DFT results

| Compound | Space group | Case | Functional | Remark | Calculated Eg [eV] | experiment |
|---|---|---|---|---|---|---|
| germanium tetrafluoride | I-43m, no. 217 | at 6 GPa | SOGGA | - | 5.12 | - |
| Sn3TeSe5 | P3m1 | - | HSE06+D3(BJ) | - | 0.00 | - |
| ZrNi3 | Fmmm, no. 69 | - | HSE06 hybrid DFT | - | 0.00 | - |
| NbAg | P4/nmm, no. 129 | - | TM | - | 0.00 | - |
| tantala | Pmmn, no. 59 | +1.6% (100) biaxial strain | r2SCAN meta-GGA | - | 3.07 | unstrained Ta2O5 (phase not stated): band gap 4.0 eV |
| LaAl | Pm-3m, no. 221 | - | HSE06 hybrid DFT | - | 0.00 | LaAl (Cmcm): band gap 0 eV (a metal, no gap) |
| zinc-blende aluminum nitride | - | -1.5% [111] uniaxial strain | HSE06 hybrid DFT | - | 4.54 | unstrained AlN (zinc blende, F-43m): band gap 5.34 eV (indirect) |
| RbSrBi | P4/nmm, no. 129 | - | HSE06 hybrid DFT | - | 1.18 | - |
| BaMg2Sb2 | Fddd, no. 70 | - | LC-ωPBE | - | 4.80 | - |
| Mg2Pb2SnS5 | R3m, no. 160 | +2.4% [0001] uniaxial strain | HSE06 hybrid DFT | - | 0.62 | - |
| YSc2GaN4 | Cmmm | - | rSCAN | - | 0.89 | - |
| 3R-copper indium oxide | - | -0.5% [0001] uniaxial strain | optB86b-vdW | - | 0.46 | - |
| Mg2HfZr7Zn2 | I4mm | +3% uniaxial strain along [001] | HSE06 hybrid DFT | - | 0.00 | - |
| LaCu4Pd | F-43m | - | HISS | - | 0.00 | - |
| strontium chromate | I4_1/amd, no. 141 | - | HSE06 hybrid DFT | - | 3.72 | SrCrO4 (P21/c): band gap 2.44 eV |
| SnGe4C | Imm2 | at 3 GPa | HISS | - | 0.00 | - |
| In4Al3P6Sb | Cm, no. 8 | - | r2SCAN meta-GGA | - | 1.49 | - |
| CoRhSi4 | P4/mmm, no. 123 | - | r2SCAN+rVV10 | - | 0.00 | - |
| 1T-hafnium disulfide | - | - | SOGGA11-X | - | 3.49 | band gap 2.0 eV (indirect) |
| CsRb2InBr3Cl | Pm, no. 6 | - | sX-LDA | - | 3.62 | - |
| Lu2BiTe | R-3m, no. 166 | - | DFT (PBEsol) | - | 0.00 | - |
| Hf5BN4 | I4/m, no. 87 | at 6 GPa | vdW-DF3-opt1 | - | 0.00 | - |
| ScInS3 | P21/m | - | HSE06+D3 | - | 2.81 | - |
| LiNbRhGa | F-43m, no. 216 | - | rSCAN | - | 0.56 | - |
| MnAlIn | Imma, no. 74 | - | HSE03 | not the ground state | 0.00 | - |
| KScSe2 | R-3m, no. 166 | - | r2SCAN+D3(BJ)-ATM | - | 1.75 | - |
| AgZnPO4 | I-4 | +1.6% biaxial strain in the (001) plane | HSE06 hybrid DFT | - | 3.78 | - |
| ZrAgAu4 | F-43m, no. 216 | same cell size and shape as ZrAgCu4 | HSE06 hybrid DFT | - | 0.00 | - |
| WMn2Pt | P4/mmm, no. 123 | +1.6% [110] uniaxial strain | HSE06 hybrid DFT | - | 0.00 | - |
| Y6WO12 | R-3, no. 148 | +1.2% [0001] uniaxial strain | DD-RSH-CAM | - | 6.03 | - |
| AlRhF6 | R-3, no. 148 | +3% [1-100] uniaxial strain | HSE06 hybrid DFT | - | 4.31 | - |
| Ga3AlAsSb3 | Cm, no. 8 | - | sX-LDA | - | 0.59 | - |